Relaxed structures from a DFT study of B on O's site in BeO (P63mc)

They can include metastable forms and reference structures, such as a clean host or a free molecule. Learned potentials proposed many of the starting structures, and made any amorphous part.

A periodic cell (BBe52O51, charge +3), relaxed in r2SCAN with forces of up to 0.17 eV/Å left:
104
Lattice="6.7271 6.991 0 -2.6908 9.3213 0 4.0363 2.3303 8.741" pbc="T T T"
O 1.35 3.849 1.627
O 4.055 3.881 1.617
O 0.02 6.215 1.613
O 2.7 6.192 1.608
O 5.405 6.226 1.619
O 1.363 8.536 1.615
O 4.071 8.533 1.638
O -1.346 8.555 1.633
O 0.004 10.865 1.624
O 2.709 10.86 1.625
O 5.409 10.854 1.633
O 4.055 13.199 1.61
Be 5.465 7.785 2.028
Be 6.749 10.014 2.027
Be 2.718 3.099 2.145
Be 1.351 5.417 2.148
Be 4.053 5.433 2.145
Be 2.686 7.734 2.115
Be 0.013 7.773 2.15
Be -1.365 10.116 2.054
Be 1.357 10.087 2.15
Be 4.049 10.093 2.103
Be 2.708 12.423 2.143
Be 5.404 12.448 2.111
Be 4.046 14.747 2.145
O 2.714 3.102 3.805
O 1.35 5.405 3.804
O 4.065 5.449 3.803
O 2.679 7.734 3.777
O 0.003 7.777 3.804
O 5.514 7.832 3.822
O 7.987 7.819 3.815
O 6.737 9.95 3.823
O 1.348 10.092 3.809
O 4.087 10.066 3.834
O 2.716 12.413 3.804
O 5.41 12.446 3.776
O 4.05 14.748 3.806
Be 3.949 8.489 4.161
B 6.799 8.502 4.211
Be 5.388 10.973 4.16
Be 1.422 3.887 4.346
Be 4.067 3.88 4.331
Be 5.412 6.146 4.346
Be 2.701 6.182 4.333
Be 1.334 8.543 4.336
Be 0.047 10.902 4.345
Be 2.677 10.885 4.345
Be 4.041 13.199 4.332
Be 6.758 13.214 4.333
Be 5.384 15.481 4.345
Be 5.341 9.343 5.451
O 6.676 8.571 5.828
O 4.052 3.874 5.987
O 2.717 6.22 5.986
O 5.399 6.172 5.987
O 1.369 8.539 5.985
O 9.412 8.538 5.982
O 4.119 8.565 5.955
O 5.406 10.791 5.957
O 2.68 10.879 5.997
O 8.113 10.883 5.989
O 4.062 13.178 5.986
O 6.742 13.189 5.983
O 5.39 15.533 5.98
Be 2.735 3.102 6.535
Be 4.035 5.4 6.53
Be 2.655 7.736 6.539
Be 8.16 7.711 6.543
Be 1.338 10.087 6.535
Be 2.693 12.444 6.534
Be 5.402 12.478 6.54
Be 8.103 12.45 6.534
Be 4.066 14.722 6.538
Be 6.747 14.746 6.529
Be 5.358 7.582 6.625
Be 6.873 10.209 6.627
Be 3.898 10.179 6.658
O 8.077 7.764 8.145
O 4.053 5.425 8.184
O 6.747 5.421 8.172
O 5.403 7.747 8.173
O 2.717 7.764 8.16
O 4.036 10.098 8.2
O 6.753 10.089 8.178
O 9.438 10.093 8.186
O 2.702 12.422 8.186
O 5.399 12.409 8.159
O 8.092 12.423 8.179
O 6.742 14.749 8.166
O 8.08 17.082 8.171
Be 4.056 3.875 8.701
Be 5.408 6.174 8.729
Be 4.046 8.533 8.729
Be 6.752 8.523 8.723
Be 9.434 8.535 8.707
Be 2.672 10.879 8.739
Be 5.392 10.88 8.731
Be 8.111 10.881 8.724
Be 4.053 13.196 8.713
Be 6.743 13.203 8.711
Be 9.436 13.199 8.702
Be 5.399 15.519 8.714
Be 8.079 15.53 8.708
